formula, symmetry, case, method, remark, result, measured
HfTi₂Mo₃N₆, No. 156, +0.8% (0001) biaxial strain, DFT (r2SCAN), -, "density of states within about 0.4 eV of the Fermi level 0.395 states/eV per atom; energy relative to the unstrained cell 2.003 meV/atom; mean in-plane stress, positive in tension 4.126 GPa", -
Ge₃HfTi₂O₉, No. 65, under 2 GPa pressure, DFT (LDA), -, lattice constant a 5.535 Å; lattice constant b 16.75 Å; lattice constant c 3.865 Å; density 5.894 g/cm³; mean distance to the nearest neighbour 1.946 Å; mean distance from the Ge site to its 12 nearest neighbours 2.757 Å, -
PtCuAl₃, No. 156, +2% (0001) biaxial strain, AM05, -, theoretical band gap 0.0 eV, -
Sc₂InGaO₆, No. 146, [0001] axis strained uniaxially by -2%, DFT-PBEsol, -, mean electron mass 0.39 electron masses, -
WTi₃O₈, No. 10, under 5 GPa pressure, DFT-PBEsol, -, density of states within about 0.4 eV of the Fermi level 0.388 states/eV per atom, -
K₄SnS₄, No. 215, -, SevenNet-0 (machine-learned potential), -, energy of formation -1.0 eV per atom, -
B2 NiAl, No. 221, "+1.5% biaxial strain parallel to (001), zero out-of-plane strain", DFT-PBEsol, -, "density of states within about 0.2 eV of the Fermi level 0.423 states/eV per atom; mean Fermi velocity 7.282 10⁵ m/s; energy relative to the unstrained cell 5.532 meV/atom; mean in-plane stress, positive in tension 5.047 GPa", -
Pb₄SSe₂Te, No. 8, +0.75% (100) biaxial strain, DFT-PBEsol, doubtful: the gap is so narrow that the bands may be inverted, hole mass (harmonic mean over directions) 0.110 m_e, -
CuZr, No. 63, [001] axis strained uniaxially by +3%, SevenNet-0 (machine-learned potential), -, volume 18 Å³ per atom, -
Co3NiSi8, Pmmm, +3% uniaxial strain along [100], GFN1-xTB (tight binding), -, "energy relative to the unstrained cell 4.773 meV/atom; uniaxial stress, positive in tension 3.876 GPa", -
ordered Si₀.₅Sn₀.₅, No. 8, "ε = -3% along [010], all other strain components zero", SevenNet-l3i5 (machine-learned potential), -, "energy relative to the unstrained cell 7.509 meV/atom; uniaxial stress, positive in tension -2.994 GPa", -
Ag₃PO₄, No. 15, -2% (010) biaxial strain, DFT-PBE, -, "hole mass (harmonic mean over directions) 1.604 m_e; energy relative to the unstrained cell 2.442 meV/atom; mean in-plane stress, positive in tension -1.217 GPa", -
alpha-BeCl₂, -, -, r2SCAN+D3(BJ), -, mean electron mass 0.61 electron masses, -
Au2Ni3Sn2, Cm, -0.8% uniaxial strain along [010], DFT-PBE, -, lattice constant a 11.76 Å; lattice constant b 4.040 Å; lattice constant c 5.352 Å; density 11.30 g/cm³; mean distance to the nearest neighbour 2.553 Å; shortest distance from Ni to its first shell of neighbours 2.460 Å, -
scheelite-type YCrO₄, -, "+2% biaxial strain parallel to (001), zero out-of-plane strain", PW91, -, net moment 0.2 μB per atom, -
zinc-blende Si₀.₅Ge₀.₅, -, -, DFT (r2SCAN), -, energy relative to the R3 structure -185.2 meV/atom, -
VPd₃, No. 69, -, DFT-PBE, -, energy of formation -0.3 eV per atom, -
InAlO3, I4/mcm, -, SevenNet-l3i5 (machine-learned potential), -, lowest optical phonon at the zone centre (negative if imaginary) -261.9 cm⁻¹, -
CoNi2Cu, P2/m, -, LAK, -, net moment 0.8 μB per atom, -
TaNb2P3, I4/mmm, -, SevenNet-l3i5 (machine-learned potential), doubtful: it relaxed to a cell whose proportions differ from the given one's by over 8%, lowest optical phonon at the zone centre (negative if imaginary) 29.27 cm⁻¹, -
MgGeN₂, No. 156, +2.25% [11̄00]/[0001] shear strain, PET-MAD-S 1.6+D3(BJ) (machine-learned potential), -, energy relative to the unstrained cell 1.289 meV/atom; shear stress 1.515 GPa, -
MgCo₆Ge₆, No. 191, -, DFT (r2SCAN), -, density of states within about 0.4 eV of the Fermi level 0.438 states/eV per atom, -
CdSn₂Se₂Te, No. 5, "ordering with C2 symmetry, 50% of pairs unlike", SCAN, -, density of states within about 0.4 eV of the Fermi level 0.125 states/eV per atom, -
Cu₂SiP₂, No. 47, under 20 GPa pressure, DFT (r2SCAN), -, longest distance from Cu to its first shell of neighbours 2.671 Å; change in volume -16.28 %, -
MnSn₂, No. 140, -, DFT (r2SCAN), -, net moment 0.9 μB per atom, -
CaPbF₄, No. 166, -, DFT-PBEsol, -, mean electron mass 0.57 electron masses, -
Ca₂CuO₂Cl₂, No. 139, -, MACE-MPA-0 (machine-learned potential), -, volume 17 Å³ per atom, volume 15.99 Å³/atom (diffraction)
MnMoN₂, No. 187, -, MACE-MPA-0 (machine-learned potential), not the ground state, volume 9 Å³ per atom, -
ordered Mg₀.₂₅Zn₀.₇₅O, No. 8, -, PBE+D3(BJ), doubtful: it includes the strain energy of another functional's geometry, energy of formation -1.7 eV per atom, -
cubic YH₃, -, -2.4% (001) biaxial strain, AM05, -, "density of states within about 0.2 eV of the Fermi level 0.077 states/eV per atom; energy relative to the unstrained cell 0.456 meV/atom; mean in-plane stress, positive in tension -0.883 GPa", -
CdSiN2, P-6m2, -, r2SCAN+D3(BJ), -, density of states within about 0.2 eV of the Fermi level 0.441 states/eV per atom; mean Fermi velocity 4.063 10⁵ m/s, -
LaAl2B, P6222, -2% uniaxial strain along [11-20], DFT-PBE, -, lattice constant c 8.313 Å; density 4.528 g/cm³; mean distance to the nearest neighbour 2.416 Å; shortest distance from B to its first shell of neighbours 2.183 Å; longest distance from B to its first shell of neighbours 2.205 Å; mean transverse strain 0.761 %, -